Formula; Symmetry; Method; B_0 [GPa]; observed
Y₆As₅S; C2/m, No. 12; r²SCAN; 84; -
BaAgZn; P63/mmc; r²SCAN; 34; -
MnP-type tungsten monophosphide; Pnma, No. 62; r²SCAN; 230; -
V₃NbO₈; Pmma, No. 51; r²SCAN+U; 198; -
Ta2Fe3Ge; P63/mmc; r²SCAN; 191; -
BiGeTe₃; R3̄, No. 148; r²SCAN+rVV10; 24; -
Ba2CdGe3; C2/m; r²SCAN; 43; -
Mg2SnO4; P-3m1; r²SCAN; 112; -
AlCdSbTe; R3m, No. 160; r²SCAN+rVV10; 49; -
AlPdSc₂; P4/mmm, No. 123; r²SCAN; 98; -
In₃Pd₂Mg; Cmcm, No. 63; r²SCAN; 72; -
CdOs₂ZrSc₂; P4/mmm, No. 123; r²SCAN; 121; -
Zn₂NI; Pnma, No. 62; r²SCAN; 64; -
Au₃CaSi; P4/nmm, No. 129; r²SCAN; 94; -
SnGa₆Te₁₀; C2, No. 5; r²SCAN+rVV10; 23; SnGa6Te10 (P3121): bulk modulus 21.6 GPa (polycrystal, 97% dense, 298 K, ultrasonic)
Ni5InAl4; P4/mmm; r²SCAN; 166; -
Ag2BiO3; Pnn2; r²SCAN; 109; -
BiLaBa₂O₆; C2/m, No. 12; r²SCAN; 115; -
ScSbSe3; P21/m; r²SCAN+D4; 31; -
ZrCu₂Ba₂S₅; C2/m, No. 12; r²SCAN; 60; -
In₂Ag₂SeS₃; C2, No. 5; r²SCAN+rVV10; 58; -
SnCaBa; Pnma, No. 62; r²SCAN+rVV10; 31; -
Al₈Fe₄Ca; I4/mmm, No. 139; r²SCAN; 101; -
InAg₂; P4₂/mnm, No. 136; r²SCAN; 83; -